compound, space group, system, method, remark, result, expt.
HfTi2TaN4, P2/m, -, DFT-PBE, -, ΔHf -1.48 eV per atom, -
Ga2SbAs, P3m1, +1% biaxial strain in the (0001) plane, DFT-PBE, -, cell parameter a 4.281 Å; cell parameter along the c axis 20.64 Å; ρ_calc 5.112 g cm⁻³; mean NN distance 2.566 Å; distance from antimony to the closest atom in its first coordination shell 2.648 Å; distance from antimony to the furthest atom in its first coordination sphere 2.700 Å, -
HfRh3, Pm-3m, at 8 GPa, DFT (r2SCAN), -, mean atomic volume 14.5 A^3/atom, HfRh3 (Pm-3m) at ambient pressure: volume 14.96 Å³/atom (diffraction)
chromium selenide CrSe2, #164, +2% strain applied along the [11-20] axis, DFT (LDA), -, magnetization M 0.75 Bohr magnetons per atom, -
YHfC2, R-3m, on the lattice of YNbC2, DFT-PBEsol, -, "mean NN distance 2.309 Å; ⟨dNN⟩ (Hf site, 6-fold coordination) 2.269 Å", -
ordered Sc0.6Al0.4N, #166, -, DFT-PBEsol, -, mean atomic volume 10.0 A^3/atom, -
Sb2Se3, #62, "+1.5% (100) biaxial strain, out-of-plane dimension fixed", HSE06@PBE, -, calculated energy gap 1.27 eV, "unstrained Sb2Se3 (orthorhombic, Pnma): band gap 1.2 eV"
ordered ScIn0.5Al0.5O3, #146, "R3-ordered, unlike-pair fraction 100%", DFT-PBE, -, cell parameter a 5.286 Å; cell parameter along the c axis 14.16 Å; ρ_calc 4.764 g cm⁻³; mean NN distance 1.998 Å, -
GeSb2Se2Te2, -, "nanosheet, biaxially strained in plane by -0.75%", HSE06@PBE, doubtful, CBM depth below vacuum 4.96 eV, -
mercury strontium nitride HgSrN, #131, -, DFT-PBE, -, "ρ_calc 7.416 g cm⁻³; mean NN distance 2.389 Å; cell parameter a 4.350 Å; cell parameter along the c axis 7.151 Å; ⟨dNN⟩ (Hg site, 2-fold coordination) 2.175 Å", -
In2GaSbAs2, P3m1, +1.6% uniaxial strain along [0001], DFT-PBEsol, -, cell parameter a 4.291 Å; cell parameter along the c axis 10.80 Å; ρ_calc 5.503 g cm⁻³; mean NN distance 2.625 Å; distance from arsenic to the closest atom in its first coordination shell 2.581 Å; distance from arsenic to the furthest atom in its first coordination sphere 2.667 Å, -
tantalum tungsten nitride TaW2N3, #8, -, MACE-MPA-0 (machine-learned potential), -, mean atomic volume 10.2 A^3/atom, -
ordered Ga0.5Al1.5O3, #146, "+2.4% (0001) biaxial strain, out-of-plane dimension fixed", DFT-PBE, -, me* 0.34 m_e, -
ordered Ga0.5Al0.5N, #31, -, WC, -, hole eff. mass (directional harmonic avg.) 0.578 m_e, -
MnSe, P63/mmc, -, DFT-PBEsol, not the ground state, mean atomic volume 17.3 A^3/atom, MnSe (P63mc): volume 24.70 Å³/atom (diffraction)
ordered YSc1.5Al0.5N3, #8, -, revTPSS, -, calculated minimum direct energy gap 0.504 eV, -
lithium gallium oxide LiGaO2, #92, -, HSE06@PBE, -, calculated minimum direct energy gap 5.051 eV, "LiGaO2 (Pna21): band gap 5.6 eV (powder, optical band gap)"
ordered Ga0.5Al0.5Bi, #156, -, DFT (r2SCAN), -, lowest zone-center optical phonon frequency (negative if imaginary) 30.41 cm-1, -
intermetallic Hg2Pb, #227, -, DFT-PBE, -, calculated energy gap 0.00 eV, -
Ge3SeTe2, #12, -, DFT-PBEsol, -, mean atomic volume 24.2 A^3/atom, -
Y2Ni2SiTe, R3m, -, DFT-PBEsol, -, me* 0.48 m_e, -
chalcopyrite CuInSe2, -, (001) plane strained biaxially by -0.75%, DFT-PBEsol, -, mean atomic volume 23.9 A^3/atom, unstrained CuInSe2 (I-42d): volume 24.29 Å³/atom (diffraction)
ordered Mg0.5Cd0.5CuO2, #6, "Pm-ordered, unlike-pair fraction 46%", PBE+D3, -, magnetization M 0.17 Bohr magnetons per atom, -
TiNbCN, R3m, -, DFT-PBE, -, D(E) averaged from about 0.2 eV below to about 0.2 eV above EF 0.342 states/eV per atom; Fermi-surface average of vF 6.388 10⁵ m/s, -